First-principles data

When cubic Ag2O in Pn-3m is calculated with LDA+U, the volume is 17 Å³ per atom. Experiment gives it a volume of 17.98 Å³/atom (diffraction).